Computed values

formula  symmetry  system  method  result  experimental value
Sn2PbSi5  Pm  +3.6% biaxial strain in the (001) plane  PBE  lattice parameter a 6.192 Å; lattice parameter b 4.353 Å; c-axis lattice parameter 8.249 Å; crystallographic density D_x 4.369 g/cm^3; average nearest-neighbor distance ⟨d_NN⟩ 2.494 Å; shortest Pb–neighbor distance in the first coordination shell 2.700 Å  -
ordered Ta0.5Nb0.5C  Cm  -  PBEsol  lattice parameter a 16.33 Å; lattice parameter b 3.144 Å; c-axis lattice parameter 5.442 Å; crystallographic density D_x 11.26 g/cm^3; average nearest-neighbor distance ⟨d_NN⟩ 2.214 Å; cell angle beta (conventional cell) 109.5 degrees  -
cubic CaTiO3  -  P = 12 GPa  r2SCAN  lattice parameter a 3.788 Å; crystallographic density D_x 4.152 g/cm^3; average nearest-neighbor distance ⟨d_NN⟩ 2.051 Å; shortest Ti–neighbor distance in the first coordination shell 1.894 Å; longest Ti–neighbour distance in the first coordination sphere 1.894 Å; volumetric strain -5.352 %  CaTiO3 (E2_1 (perovskite type), Pm-3m) at ambient pressure: a = 3.81 Å (listed as cubic, diffraction); CaTiO3 (perovskite, Pnma) at ambient pressure: density = 3.98 g/cm³
SnZrSe4  I-4  +3% biaxial strain in the (001) plane  r2SCAN  lattice parameter a 6.202 Å; c-axis lattice parameter 10.54 Å; crystallographic density D_x 4.306 g/cm^3; average nearest-neighbor distance ⟨d_NN⟩ 2.547 Å; shortest Se–neighbor distance in the first coordination shell 2.546 Å; longest Se–neighbour distance in the first coordination sphere 2.552 Å  -
ordered Sn0.5Ge0.25Si0.25O2  C2  (001) plane strained biaxially by -1.5%  PBEsol  lattice parameter a 6.934 Å; lattice parameter b 6.922 Å; c-axis lattice parameter 7.717 Å; crystallographic density D_x 4.179 g/cm^3; average nearest-neighbor distance ⟨d_NN⟩ 1.742 Å; shortest Si–neighbor distance in the first coordination shell 1.639 Å  -
ordered Mg0.5Zn0.5Si0.5Ge0.5O3  R3  -0.5% axial strain in the [0001] direction  PBE  lattice parameter a 4.915 Å; c-axis lattice parameter 13.83 Å; crystallographic density D_x 4.931 g/cm^3; average nearest-neighbor distance ⟨d_NN⟩ 1.864 Å; shortest Ge–neighbor distance in the first coordination shell 1.879 Å; longest Ge–neighbour distance in the first coordination sphere 1.973 Å  -
wurtzite MgO  -  -  PBEsol  lattice parameter a 3.302 Å; c-axis lattice parameter 5.019 Å; crystallographic density D_x 2.824 g/cm^3; average nearest-neighbor distance ⟨d_NN⟩ 1.975 Å  MgO (periclase, Fm-3m): density = 3.56 g/cm³
BaHfGe2Cl  Cc  +1.2% axial strain in the [100] direction  r2SCAN  lattice parameter a 16.61 Å; lattice parameter b 5.378 Å; c-axis lattice parameter 6.129 Å; crystallographic density D_x 6.174 g/cm^3; average nearest-neighbor distance ⟨d_NN⟩ 2.709 Å; shortest Cl–neighbor distance in the first coordination shell 2.638 Å  -
In2GaSe3  C2/m  -  PBE+D3(BJ)  lattice parameter a 11.42 Å; lattice parameter b 4.014 Å; c-axis lattice parameter 13.88 Å; crystallographic density D_x 5.974 g/cm^3; average nearest-neighbor distance ⟨d_NN⟩ 2.595 Å; cell angle beta (conventional cell) 110.4 degrees  -
CdZnSeTe  R3m  -0.8% biaxial strain in the (0001) plane  PBE  lattice parameter a 4.333 Å; c-axis lattice parameter 21.48 Å; crystallographic density D_x 5.483 g/cm^3; average nearest-neighbor distance ⟨d_NN⟩ 2.571 Å; shortest Te–neighbor distance in the first coordination shell 2.660 Å; longest Te–neighbour distance in the first coordination sphere 2.842 Å  -
rhombohedral Al4C3  R-3m  +3% biaxial strain in the (11-20) plane  PBEsol  lattice parameter a 3.403 Å; c-axis lattice parameter 25.73 Å; crystallographic density D_x 2.843 g/cm^3; average nearest-neighbor distance ⟨d_NN⟩ 1.995 Å; shortest C–neighbor distance in the first coordination shell 1.964 Å; longest C–neighbour distance in the first coordination sphere 2.261 Å  unstrained Al4C3 (D71, R-3m): density = 2.95 g/cm³; unstrained Al4C3 (D7_1 type, R-3m): a = 3.33, c = 24.98 Å
InSb  Immm  (100) plane strained biaxially by -0.5%  PBEsol  lattice parameter a 3.178 Å; lattice parameter b 5.537 Å; c-axis lattice parameter 5.960 Å; crystallographic density D_x 7.492 g/cm^3; average nearest-neighbor distance ⟨d_NN⟩ 2.980 Å; shortest Sb–neighbor distance in the first coordination shell 2.980 Å  InSb (Immm): a = 3.18 Å (synchrotron X-ray diffraction, on the paper's own axes); unstrained InSb (zincblende, F-43m): density = 5.74 g/cm³ (solid at the melting point)
TiSi  Cmmm  -  PBE  lattice parameter a 3.639 Å; lattice parameter b 4.214 Å; c-axis lattice parameter 3.813 Å; crystallographic density D_x 4.314 g/cm^3; average nearest-neighbor distance ⟨d_NN⟩ 2.635 Å; shortest Si–neighbor distance in the first coordination shell 2.635 Å  TiSi (orthorhombic, Pnma): density = 4.34 g/cm³ (printed as specific gravity)
α-MnTe  P63/mmc  -  PBE  lattice parameter a 4.093 Å; c-axis lattice parameter 6.414 Å; crystallographic density D_x 6.516 g/cm^3; average nearest-neighbor distance ⟨d_NN⟩ 2.856 Å  a = 4.137, c = 6.717 Å (diffraction), density = 6.2 g/cm³ (hexagonal)
Pb2TiRuO6  Pmm2  (001) plane strained biaxially by -0.8%  PBE  lattice parameter a 3.923 Å; lattice parameter b 7.956 Å; c-axis lattice parameter 4.026 Å; crystallographic density D_x 8.711 g/cm^3; average nearest-neighbor distance ⟨d_NN⟩ 2.063 Å; shortest Pb–neighbor distance in the first coordination shell 2.572 Å  -
LiDy3Cr2Co  Cmcm  -  PBE  lattice parameter a 4.376 Å; lattice parameter b 10.70 Å; c-axis lattice parameter 12.89 Å  -